Computed values

Calculations on ReRh2 (Cmcm) (at 7.5 GPa) with PET-OMat-S (machine-learned potential) (remark: without LO-TO splitting) yield a highest-frequency Γ mode without LO–TO splitting of 267 cm⁻¹.
Calculations on Na2ZnOTe (P4/mmm) with vdW-DF2 (remark: without LO-TO splitting) yield a highest-frequency Γ mode without LO–TO splitting of 348 cm⁻¹.
Calculations on tellurium disulfide (R-3m) (-2% biaxial strain in the (0001) plane) with PET-OMAD-S+D3(BJ) (machine-learned potential) (remark: doubtful: it relaxed to a cell whose proportions differ from the given one's by over 8%; without LO-TO splitting) yield a highest-frequency Γ mode without LO–TO splitting of 317 cm⁻¹.
Calculations on Fe6Al3VSi2 (Cmmm) (+0.8% uniaxial strain along [001]) with DFT-PBEsol (remark: without LO-TO splitting) yield a highest-frequency Γ mode without LO–TO splitting of 396 cm⁻¹.
With PET-OMat-S (machine-learned potential), we obtain for Be4ZnSe5 (R3m) (remark: without LO-TO splitting) a highest-frequency Γ mode without LO–TO splitting of 556 cm⁻¹.
Calculations on Ga4AlAsBi4 (R3m) with DFT-r2SCAN (remark: without LO-TO splitting) yield a highest-frequency Γ mode without LO–TO splitting of 295 cm⁻¹.
With DFT-HSE06, we obtain for A15 V3Au (Pm-3n) (+2.4% biaxial strain in the (001) plane) (remark: without LO-TO splitting) a highest-frequency Γ mode without LO–TO splitting of 271 cm⁻¹.
Calculations on AlB2-type yttrium disilicide (-0.8% uniaxial strain along [0001]) with DFT-HSE06 (remark: doubtful: differences from other cells or methods may come from unequal k-meshes, smearings or other settings; without LO-TO splitting) yield a highest-frequency Γ mode without LO–TO splitting of 414 cm⁻¹.
Calculations on InGa3NAs3 (Pm) (+2% biaxial strain in the (010) plane) with DFT-r2SCAN (remark: without LO-TO splitting) yield a highest-frequency Γ mode without LO–TO splitting of 522 cm⁻¹.
With DFT-r2SCAN, we obtain for Ga5N3Sb2 (R3m) (remark: without LO-TO splitting) a highest-frequency Γ mode without LO–TO splitting of 706 cm⁻¹.
Calculations on TlBr2I (C2/m) with DFT (LDA) (remark: without LO-TO splitting) yield a highest-frequency Γ mode without LO–TO splitting of 173 cm⁻¹.
With DFT-HSE06, we obtain for Ba2AgCuP2 (P-6m2) (remark: without LO-TO splitting) a highest-frequency Γ mode without LO–TO splitting of 250 cm⁻¹.
With PET-OMat-S (machine-learned potential), we obtain for Al2BP2As (I-4m2) (remark: without LO-TO splitting) a highest-frequency Γ mode without LO–TO splitting of 627 cm⁻¹.
Calculations on CuAsS (P-3m1) (-2.4% biaxial strain in the (10-10) plane, other dimensions held) with MACE-MPA-0 (machine-learned potential) (remark: without LO-TO splitting) yield a highest-frequency Γ mode without LO–TO splitting of 330 cm⁻¹.
Calculations on CsRbLi4BiSb (Pmm2) (at 4 GPa) with DFT-HSE06 (remark: without LO-TO splitting) yield a highest-frequency Γ mode without LO–TO splitting of 440 cm⁻¹.
Calculations on MgZn2F6 (P-31m) (at 16 GPa) with r2SCAN+D4 (remark: without LO-TO splitting) yield a highest-frequency Γ mode without LO–TO splitting of 577 cm⁻¹.
With DFT-r2SCAN, we obtain for ordered MgS0.25Se0.75 (I-42m) (remark: without LO-TO splitting) a highest-frequency Γ mode without LO–TO splitting of 327 cm⁻¹.
Calculations on Ti4TaCo3 (P4/mmm) (+1.6% uniaxial strain along [110], other dimensions held) with PET-OMat-S (machine-learned potential) (remark: without LO-TO splitting) yield a highest-frequency Γ mode without LO–TO splitting of 297 cm⁻¹.
Calculations on In2Al2N3Sb (C2) with PET-OMAD-S (machine-learned potential) (remark: without LO-TO splitting) yield a highest-frequency Γ mode without LO–TO splitting of 647 cm⁻¹.
Calculations on V2CoSi2 (Immm) with DFT-r2SCAN (remark: without LO-TO splitting) yield a highest-frequency Γ mode without LO–TO splitting of 556 cm⁻¹.
Calculations on Cu2AlBS4 (I-4) (-0.8% biaxial strain in the (001) plane) with DFT-PBEsol (remark: without LO-TO splitting) yield a highest-frequency Γ mode without LO–TO splitting of 625 cm⁻¹.
Calculations on B2PAs (P-4m2) (+1.5% shear strain between [100] and [001]) with DFT-r2SCAN (remark: without LO-TO splitting) yield a highest-frequency Γ mode without LO–TO splitting of 772 cm⁻¹.
Calculations on CuGe2Bi3 (Imm2) with PET-MAD-S 1.6 (machine-learned potential) (remark: without LO-TO splitting) yield a highest-frequency Γ mode without LO–TO splitting of 198 cm⁻¹.
Calculations on Ta4Ti3 (P6/mmm) with SevenNet-l3i5 (machine-learned potential) (remark: without LO-TO splitting) yield a highest-frequency Γ mode without LO–TO splitting of 273 cm⁻¹.
With DFT-PBEsol, we obtain for Mn7Al2 (P-3m1) (remark: doubtful; without LO-TO splitting) a highest-frequency Γ mode without LO–TO splitting of 406 cm⁻¹.
With DFT-PBEsol, we obtain for Cs4AuHCl2 (P2/m) (+0.5% uniaxial strain along [010]) (remark: without LO-TO splitting) a highest-frequency Γ mode without LO–TO splitting of 415 cm⁻¹.
Calculations on AuSbO4 (C2/c) with DFT-PBEsol (remark: without LO-TO splitting) yield a highest-frequency Γ mode without LO–TO splitting of 689 cm⁻¹.
With DFT-PBEsol, we obtain for ordered NbAs0.5P0.5 (Imm2) (remark: without LO-TO splitting) a highest-frequency Γ mode without LO–TO splitting of 377 cm⁻¹.
With r2SCAN+D3(BJ), we obtain for CO2 (Pa-3) (remark: without LO-TO splitting) a highest-frequency Γ mode without LO–TO splitting of 2395 cm⁻¹. Experiment gives CO2 (alpha-CO2 (cubic), Pa-3) a highest zone-centre phonon of 2344 cm⁻¹ (film, 65 K, infrared transmission spectroscopy).
With rVV10, we obtain for Hf2PtS5Se (P3m1) (remark: without LO-TO splitting) a highest-frequency Γ mode without LO–TO splitting of 319 cm⁻¹.
With DFT-r2SCAN, we obtain for ordered Ni2Si0.5Ge0.5 (Imma) (remark: without LO-TO splitting) a highest-frequency Γ mode without LO–TO splitting of 439 cm⁻¹.
Calculations on RhCuAl2 (P63mc) with MACE-MPA-0 (machine-learned potential) (remark: without LO-TO splitting) yield a highest-frequency Γ mode without LO–TO splitting of 359 cm⁻¹.